Computed values

| Compound | Space group | Case | Functional | Remark | Calculated VBM–CBM gap [eV] | measured |
|---|---|---|---|---|---|---|
| H4CrO2Br2 | C2/m | - | DFT-HSE06 | doubtful: it relaxed to a cell whose proportions differ from the given one's by over 8% | 3.22 | - |
| CaCu$_2$Sn$_2$ | #12 | - | HSEsol+SOC | - | 0.00 | - |
| CsCdTlF4 | I4mm | - | evGW0@r2SCAN | - | 6.88 | - |
| Ru2Co | P-62m | - | DFT-PBEsol | - | 0.00 | - |
| CuBiSe2 | R3m | - | r2SCAN+SOC | - | 0.00 | - |
| rock-salt CrC | - | -0.8% biaxial strain in the (110) plane | DFT-r2SCAN | - | 0.00 | - |
| SnWMoS$_6$ | #8 | -1% uniaxial strain along [010] | rVV10 | - | 0.19 | - |
| SrS2 | C2/c | on the lattice of SrSe2 | DFT (LDA) | - | 1.37 | SrS2 (C2/c): band gap 2.47 eV (nanostructure, diffuse reflectance) |
| K$_2$CrH$_5$ | #123 | - | HISS | - | 4.87 | - |
| Ti$_2$Ru$_3$RhAl$_2$ | #119 | - | vdW-DF3-opt1 | - | 0.00 | - |
| Hf2SnS3Se3 | R3 | on the lattice of Hf2TiS3Se3 | DFT-HSE06 | - | 0.88 | - |
| NiZnGe | #74 | - | PBEsol+DMFT | - | 0.00 | - |
| wolframite-type ScNbO$_4$ | - | - | DD-r2SCANH | - | 5.86 | band gap 4.8 eV (monoclinic wolframite-type, powder, UV-vis diffuse reflectance) |
| Ga$_2$AlInAs$_3$Sb | #8 | +2% biaxial strain in the (100) plane | evGW0@r2SCAN | - | 0.76 | - |
| wurtzite CdS | P63mc | -2.25% uniaxial strain along [1-100], other dimensions held | optB86b-vdW | - | 1.05 | unstrained CdS (P63mc): band gap 2.4 eV (bulk) |
| Mn$_2$OSe | #43 | - | DFT-HSE06 | - | 2.39 | - |